Within r²SCAN, rock-salt ZrN [Fm-3m] is found to have an energy of formation of -1.9 eV/atom. Experiment gives it a formation enthalpy of -365.3 kJ/mol (298 K, NIST-JANAF thermochemical tables).
Within r²SCAN, La12CuIr5O36 [P-1] is found to have an energy of formation of -2.4 eV/atom.
Within r²SCAN, Li7Sr8Mg3Ga8Al14N31 [P1] is found to have an energy of formation of -1.1 eV/atom.
Within r²SCAN+rVV10, α-PbO2-type tin dioxide is found to have an energy of formation of -1.9 eV/atom. Measurements on SnO2 (cassiterite, P42/mnm) find a formation enthalpy of -580.8 kJ/mol (298 K).
Within r²SCAN+D4, Hf2(OH)2C [R-3m] is found to have an energy of formation of -1.5 eV/atom.
Pb3Y4F18 [P-42_1c] was studied in r²SCAN, where its energy of formation equals -3.7 eV/atom.
Within r²SCAN, YAl3C3 [R3m] is found to have an energy of formation of -0.4 eV/atom.
Within r²SCAN, NiBe7Zn4 [R-3m] is found to have an energy of formation of -0.1 eV/atom.
Ca16HgTi15O48 [P-1] was studied in r²SCANh, where its energy of formation equals -3.3 eV/atom.
YAl3N4 [Cm] was studied in r²SCAN+rVV10, where its energy of formation equals -1.5 eV/atom.
Within r²SCAN, La5RuS4 [I4/m] is found to have an energy of formation of -2.0 eV/atom.
Within r²SCAN, LiAuAl2 [Fm-3m] is found to have an energy of formation of -0.4 eV/atom.
Within r²SCAN, MnSn2V8WO28 [P-1] is found to have an energy of formation of -2.4 eV/atom.
Ni3Zn18Si19P40 [P1] was studied in r²SCAN, where its energy of formation equals -0.4 eV/atom.
Within r²SCAN, Lu3BiS6 [Ia-3] is found to have an energy of formation of -1.8 eV/atom.
Within r²SCAN, NiPdAu5CdIn [P1] is found to have an energy of formation of -0.1 eV/atom.